Calculated properties

PBE+D3(BJ) gives the bismuth niobium telluride BiNbTe4 (P-6m2) a density of 8.092 g/cm³, a mean distance to the nearest neighbour of 2.968 Å, a lattice constant a of 3.660 Å, a lattice constant c of 14.37 Å and a mean distance from the Nb site to its 6 nearest neighbours of 2.791 Å.
PBE predicts that the scandium aluminum gallium nitride ScAlGa2N4 (Pm) has a density of 4.565 g/cm³, a mean distance to the nearest neighbour of 1.948 Å, a lattice constant a of 5.247 Å, a lattice constant b of 3.267 Å, a lattice constant c of 5.675 Å and a β of the conventional cell of 90.37 °.
PBE+D3(BJ) gives BiScPI (P3m1) a density of 6.363 g/cm³, a mean distance to the nearest neighbour of 2.860 Å, a lattice constant a of 3.856 Å, a lattice constant c of 25.04 Å and a mean distance from the Sc site to its first shell of neighbours of 2.849 Å.
PBEsol gives intermetallic TiLi3 (Pm-3m) a density of 1.619 g/cm³, a mean distance to the nearest neighbour of 2.920 Å, a lattice constant a of 4.130 Å and a mean distance from the Li site to its 12 nearest neighbours of 2.920 Å.
PBEsol predicts that ordered PbGe0.5Si2.5 (Cm) has a density of 5.352 g/cm³, a mean distance to the nearest neighbour of 2.459 Å, a lattice constant a of 8.114 Å, a lattice constant b of 8.253 Å, a lattice constant c of 5.815 Å and a β of the conventional cell of 90.87 °.
PBEsol gives CaCdAsI (Pmm2) a density of 3.949 g/cm³, a mean distance to the nearest neighbour of 2.745 Å, a lattice constant a of 4.586 Å, a lattice constant b of 4.878 Å, a lattice constant c of 6.660 Å and a mean distance from the Cd site to its 2 nearest neighbours of 2.541 Å.
PBE gives SnZnSeTe (P3m1) a density of 4.779 g/cm³, a mean distance to the nearest neighbour of 2.669 Å, a lattice constant a of 4.319 Å, a lattice constant c of 8.404 Å and a mean distance from the Sn site to its 4 nearest neighbours of 3.034 Å.
PBE+D3(BJ) predicts that tantalum(V) chloride (P21/c) has a density of 3.351 g/cm³, a mean distance to the nearest neighbour of 2.292 Å and a mean distance from the Ta site to its 5 nearest neighbours of 2.300 Å. In experiments on TaCl5 (phase not stated), the density is 3.68 g/cm³ (monoclinic).
PBE gives MgCdZn2Te4 (P3m1) a density of 4.976 g/cm³, a mean distance to the nearest neighbour of 2.736 Å, a lattice constant a of 4.492 Å, a lattice constant c of 14.86 Å and a mean distance from the Te site to its 4 nearest neighbours of 2.764 Å.
PBEsol predicts that diindium sulfide (Pn-3m) has a density of 3.490 g/cm³, a mean distance to the nearest neighbour of 2.724 Å, a lattice constant a of 6.292 Å and a mean distance from the In site to its 2 nearest neighbours of 2.724 Å. In experiments on In2S (phase not stated), the density is 5.87 g/cm³.
PBE+D3(BJ) predicts that rock-salt InSe (Fm-3m) has a density of 6.510 g/cm³, a mean distance to the nearest neighbour of 2.913 Å, a lattice constant a of 5.826 Å and a shortest distance from In to another atom of 2.913 Å. Experimentally, InSe (phase not stated) has a density of 5.55 g/cm³.
rev-vdW-DF2 gives the tin magnesium oxide Sn2MgO3 (P4/nmm) a density of 4.864 g/cm³, a mean distance to the nearest neighbour of 2.165 Å, a lattice constant a of 3.916 Å, a lattice constant c of 13.79 Å and a mean distance from the Mg site to its 4 nearest neighbours of 1.965 Å.
r2SCAN gives HfGeSi2O8 (Pmmm) a density of 6.373 g/cm³, a mean distance to the nearest neighbour of 1.832 Å, a lattice constant a of 2.859 Å, a lattice constant b of 6.251 Å, a lattice constant c of 6.346 Å and a mean distance from the Ge site to its 6 nearest neighbours of 1.889 Å.
PBE gives ordered Mg0.75Cd0.25 (P63/mmc) a density of 3.529 g/cm³, a mean distance to the nearest neighbour of 3.119 Å, a lattice constant a of 6.292 Å, a lattice constant c of 5.087 Å and a mean distance from the Mg site to its 12 nearest neighbours of 3.137 Å. Measurements on it find a = 6.273, c = 5.08 Å (hexagonal).
rev-vdW-DF2 predicts that CoBN2 (P-6m2) has a density of 3.766 g/cm³, a mean distance to the nearest neighbour of 1.629 Å, a lattice constant a of 2.822 Å, a lattice constant c of 6.250 Å and a mean distance from the Co site to its 3 nearest neighbours of 1.629 Å.
PBE predicts that intermetallic Pd2Cu2InGa (P-6m2) has a density of 9.644 g/cm³, a mean distance to the nearest neighbour of 2.577 Å, a lattice constant a of 4.329 Å, a lattice constant c of 5.564 Å and a mean distance from the Pd site to its 14 nearest neighbours of 2.849 Å.
LDA gives EuSi6 (Cmcm) a density of 4.256 g/cm³, a mean distance to the nearest neighbour of 2.452 Å, a lattice constant a of 4.456 Å, a lattice constant b of 10.02 Å, a lattice constant c of 11.20 Å and a mean distance from the Eu site to its 18 nearest neighbours of 3.301 Å. Experiment gives it a = 4.449, b = 10.223, c = 11.616 Å (single-crystal and powder diffraction, on the paper's own axes).
PBEsol predicts that RbTi2PCl6 (P4/mmm) has a density of 3.031 g/cm³, a mean distance to the nearest neighbour of 2.621 Å, a lattice constant a of 4.894 Å, a lattice constant c of 9.718 Å and a mean distance from the Ti site to its 6 nearest neighbours of 2.445 Å.
PBE predicts that Ca3PI3 (Pm-3m) has a density of 3.698 g/cm³, a mean distance to the nearest neighbour of 3.102 Å, a lattice constant a of 6.204 Å and a mean distance from the I site to its 4 nearest neighbours of 3.102 Å.
PBEsol predicts that awaruite (FeNi3) (+1% [001] uniaxial strain) has a density of 9.053 g/cm³, a mean distance to the nearest neighbour of 2.457 Å, a shortest distance from Fe to its first shell of neighbours of 2.457 Å, a longest distance from Fe to its first shell of neighbours of 2.474 Å and a mean transverse strain of -0.347 %.
PBE gives ordered Ge0.75Sn0.25 (C2/m) a density of 5.204 g/cm³, a mean distance to the nearest neighbour of 2.544 Å, a lattice constant a of 8.475 Å, a lattice constant b of 8.481 Å, a lattice constant c of 7.312 Å and a β of the conventional cell of 125.2 °.
PBEsol predicts that the strontium zirconium lead oxide Sr2ZrPbO6 (P4/mmm) has a density of 6.489 g/cm³, a mean distance to the nearest neighbour of 2.246 Å, a lattice constant a of 4.185 Å, a lattice constant c of 8.322 Å and a mean distance from the Sr site to its 12 nearest neighbours of 2.954 Å.
PBEsol gives the silver tantalum oxide AgTa3O8 (Pmmn) a density of 7.737 g/cm³, a mean distance to the nearest neighbour of 1.913 Å, a lattice constant a of 3.797 Å, a lattice constant b of 8.717 Å, a lattice constant c of 10.10 Å and a mean distance from the Ag site to its 5 nearest neighbours of 2.410 Å.
PBEsol predicts that intermetallic TaTiCo6 (P-6m2) has a density of 10.72 g/cm³, a mean distance to the nearest neighbour of 2.439 Å, a lattice constant a of 5.061 Å, a lattice constant c of 4.067 Å and a mean distance from the Ti site to its 12 nearest neighbours of 2.535 Å.